Ge3Sn3N8 (Pm, no. 6); DFT-r2SCAN; mean electron mass 0.16 m_e
iron diantimonide (I4/mcm, no. 140), uniaxially strained by +1% along [001]; DFT-PBE; net moment 0.00 μB/atom
WMoSe4, two-dimensional structure, at the lattice parameters of WMoS4; r2SCAN+rVV10; electron affinity 3.80 eV
MgZn2O3 (P3m1, no. 156), at 6 GPa; GW (G₀W₀@PBE); computed band gap 2.77 eV; vs observed: MgZn2O3 (alloy, P63mc): band gap = 3.99 eV (film, optical transmission)
Al2SeS (P-6m2), +0.75% biaxial strain in the (0001) plane; GW (G₀W₀@PBE); computed smallest direct gap 3.391 eV
Hf4S7Se (P3m1); DFT-PBEsol; mean electron mass 0.53 m_e
RbMg4YAs4 (P2/m, no. 10); MACE-MPA-0 (machine-learned potential); lowest optical phonon at the zone centre (negative if imaginary) 71.50 cm⁻¹
AuCuSn2 (P-3m1), +3% biaxial strain in the (10-10) plane; DFT-PBEsol; lattice constant c 5.391 Å; density 9.929 g/cm³; mean distance to the nearest neighbour 2.703 Å; shortest distance from Sn to its first shell of neighbours 2.711 Å; longest distance from Sn to its first shell of neighbours 2.849 Å; strain normal to the (10-10) plane -3.278 %; vs observed: unstrained AuCuSn2 (P-3m1): a = 4.26, c = 5.269 Å (single crystal, X-ray diffraction)
PbHgSe2 (P-6m2, no. 187); r2SCAN+rVV10; volume 35.7 Å³/atom
tungsten(VI) sulfide (P-421m, no. 113); SCAN (remark: doubtful: it includes the strain energy of another functional's geometry); energy relative to the P4/nmm structure -162.6 meV/atom
CrNi3 (R-3m, no. 166), (0001) plane strained biaxially by -3.6%; DFT-PBE; density of states within about 0.2 eV of the Fermi level 1.376 states/eV per atom; mean Fermi velocity 2.725 10⁵ m/s; spin polarisation near the Fermi level -31.42 %; largest spin moment on one atom 0.419 μB; energy relative to the unstrained cell 47.23 meV/atom; mean in-plane stress, positive in tension -20.36 GPa
LuNbSe4, two-dimensional structure, +1.5% in-plane uniaxial strain perpendicular to the shortest lattice vector; PW91; work function 5.76 eV
YGaN2 (P-4m2, no. 115); DFT (LDA); computed band gap 0.42 eV
CdZnS2 (P-4m2, no. 115); DFT-PBE; lowest optical phonon at the zone centre (negative if imaginary) 69.60 cm⁻¹; mean electronic relative permittivity 6.125; long-wavelength refractive index (mean over directions) 2.475
PtNiGe2 (Pmc21), +3.6% biaxial strain in the (001) plane, other dimensions held; DFT-PBEsol (remark: doubtful); energy relative to the unstrained cell 34.45 meV/atom
WMoSSe3 (P3m1); PBE+D3(BJ); computed smallest direct gap 1.028 eV
LaIr3GeSi (P6/mmm, no. 191), -4.5% biaxial strain in (0001), no Poisson relaxation; DFT-PBEsol; computed band gap 0.00 eV
lithium metaniobate (P4mm, no. 99); MACE-MPA-0 (machine-learned potential); energy relative to the R3m structure -31.20 meV/atom
zincblende aluminum monophosphide (F-43m, no. 216); DFT-PBE; static permittivity 10.3; vs observed: static permittivity = 9.8 (300 K)
Al3As2Sb (Cm, no. 8); DFT-PBEsol (remark: doubtful); mean electron mass 0.32 m_e
Sc3BiO6 (R32, no. 155), R3 configuration, 38% heteroatomic pairs; DFT-PBEsol; volume 12.5 Å³/atom
fluorite-type CoSi2 (Fm-3m), -2.25% biaxial strain in the (111) plane; PET-OMAD-S (machine-learned potential); lowest optical phonon at the zone centre (negative if imaginary) 329.1 cm⁻¹
iron difluoride (P42/mnm, no. 136), uniaxial ε_[110] = +2%, ε_⊥ = 0; DFT-PBEsol (remark: not the ground state); mean distance to the nearest neighbour 2.037 Å; shortest distance from Fe to its first shell of neighbours 2.018 Å; longest distance from Fe to its first shell of neighbours 2.093 Å
TiNbCN (Cm, no. 8), +1.5% biaxial strain in (001), no Poisson relaxation; DFT-PBEsol; density of states within about 0.4 eV of the Fermi level 0.355 states/eV per atom; energy relative to the unstrained cell 9.528 meV/atom; mean in-plane stress, positive in tension 9.930 GPa